| formula | symmetry | theory | average volume per atom [Å3/atom] | experiment |
|---|---|---|---|---|
| Ti2Zr | P-6m2 | r²SCAN | 18.9 | - |
| InAl3O6 | Cm | GGA-PBE | 10.9 | - |
| HfO4Si | Fmmm | r²SCAN | 23.3 | HfO4Si (I41/amd): volume 10.73 Å³/atom (diffraction) |
| A15 BiNb3 | - | PW91 | 19.4 | - |
| CHf2N | P4/mmm | GGA-PBEsol | 11.8 | - |
| HfCl4 | P2/c | PET-OMat-S+D3(BJ) (machine-learned potential) | 27.4 | volume 27.35 Å³/atom (diffraction) |
| CdLi2O4Si | Pmn2_1 | GGA-PBEsol | 11.0 | CdLi2O4Si (Pnma): volume 11.11 Å³/atom (diffraction) |
| Al2TaNbO8 | Cmmm | MACE-MPA-0 (machine-learned potential) | 10.7 | - |
| Bi2Ni3Sn2 | C2/m | GGA-PBEsol | 18.9 | - |
| B2 AlNi | - | PET-OMat-S (machine-learned potential) | 12.0 | volume 11.96 Å³/atom (diffraction) |
| In3Ga3Al4Sb10 | Pm | GGA-PBEsol | 30.6 | - |
| AgLiNa2O2 | C2/c | GGA-PBE | 15.3 | - |
| Br2Cd | P-4m2 | PBE+D3(BJ) | 33.3 | - |
| AuIn4Mn | I422 | PET-OMat-S (machine-learned potential) | 21.6 | - |
| L12 AgAu3 | - | GGA-PBE | 17.8 | - |
| Ta3NbV2N6 | P3 | DFT-LDA | 10.4 | - |
| rutile-type O2Si | - | GGA-PBEsol | 7.9 | volume 7.76 Å³/atom (diffraction) |
| bcc Fe | Im-3m | MACE-MPA-0 (machine-learned potential) | 11.9 | volume 11.78 Å³/atom (diffraction) |
| CuAu-I-type MnPt | - | GGA-PBE | 15.1 | volume 14.66 Å³/atom (diffraction) |
| wurtzite GaP | - | MACE-MPA-0 (machine-learned potential) | 21.0 | GaP (F-43m): volume 20.24 Å³/atom (diffraction) |
| zinc-blende BP | F-43m | GGA-PBE | 11.7 | volume 11.68 Å³/atom (diffraction) |
| As3Ga2In | Cm | GGA-PBEsol | 24.5 | - |
| NbO8ScTaY | P2 | MACE-MPA-0 (machine-learned potential) | 12.6 | - |
| BaO6SrZr2 | Pmm2 | SevenNet-0 (machine-learned potential) | 15.1 | - |
| ordered InAs0.5P0.5 | P3m1 | GGA-PBE | 28.0 | - |
| O8PbSn3 | Cmmm | SevenNet-0 (machine-learned potential) | 13.1 | - |
| LaP4Y3 | I4/mmm | MACE-MPA-0 (machine-learned potential) | 24.0 | - |
| AlN3Sc2 | C2/m | GGA-PBEsol | 10.3 | - |
| C8NbTaW2Zr4 | P-1 | SevenNet-l3i5 (machine-learned potential) | 11.9 | - |
| In6PSb5 | P-3m1 | PET-OMAD-S (machine-learned potential) | 26.2 | - |
| AsIn | Cmc2_1 | GGA-PBE | 29.4 | AsIn (F-43m): volume 27.79 Å³/atom (diffraction) |
| Br2Cu6FI3 | P31m | DFT-LDA | 22.2 | - |